{"compound": "WSnTe₄", "space_group": "P3m1, #156", "method": "rev-vdW-DF2", "volume [Å³ per atom]": 28.5}
{"compound": "TiVO₄", "space_group": "Cmmm, #65", "system": "-1.2% biaxial strain in the (100) plane", "method": "PET-OMat-S (machine-learned potential)", "volume [Å³ per atom]": 10.3}
{"compound": "ScCuS2", "space_group": "P3m1", "system": "-1.6% uniaxial strain along [0001]", "observed": "unstrained ScCuS2 (P3m1): volume 18.40 Å³/atom (diffraction)", "method": "GGA-PBEsol", "volume [Å³ per atom]": 17.4}
{"compound": "MnFeNi6", "space_group": "P4/mmm", "system": "-1% biaxial strain in the (001) plane", "method": "GGA-PBEsol", "volume [Å³ per atom]": 10.6}
{"compound": "NbV3O8", "space_group": "P2/m", "method": "PET-OMat-S (machine-learned potential)", "volume [Å³ per atom]": 11.0}
{"compound": "AgIn₂N", "space_group": "P4/mmm, #123", "method": "GGA-PBEsol", "volume [Å³ per atom]": 23.8}
{"compound": "B2 MgY", "observed": "volume 27.37 Å³/atom (diffraction)", "method": "SevenNet-l3i5 (machine-learned potential)", "volume [Å³ per atom]": 27.5}
{"compound": "ordered Si₃.₅Ge₁.₅C₂", "space_group": "R3m, #160", "system": "at 1 GPa", "method": "LDA", "volume [Å³ per atom]": 13.5}